Within BEEF-vdW, on RPBE's structures, the (116) surface of Sr2Pd3P3 [Immm] is found to have an adsorption energy of H by BEEF-vdW of -0.22 eV, an adsorption energy of S by BEEF-vdW of -1.13 eV and an adsorption energy of H less that of S by BEEF-vdW of 0.92 eV.
HfZr2C2 [C2/m] was studied in PBEsol, where its shear modulus equals 117 GPa and its Young's modulus equals 285 GPa.
The (110) surface of Cu3As (copper(I) arsenide) [Pm-3m, No. 221] was studied in r²SCAN, where its work function equals 4.8 eV.
Within r²SCAN, sulvanite-type copper vanadium telluride is found to have a bulk modulus of 34 GPa.
Within HSE06, ScIn3N4 [Cm] is found to have a theoretical least direct gap of 1.70 eV and a theoretical band gap with spin-orbit coupling of 1.70 eV.
Within a hybrid's calculation of manganese's light (HSE06 ΔSCF on r2SCAN+U's structure, scaled to measurement), ordered Mg0.5Zn0.5S [P-4m2, No. 115] is found to have an energy of Mn²⁺'s emission of 2.158 eV.
Bi24RuTe23Se24 [Cm, No. 8] was studied in r2SCAN+rVV10, where its theoretical band gap equals 0.0 eV.
Within r²SCAN, Th5PSe4 [C2/m, No. 12] is found to have a net moment of 0.0 μB/atom.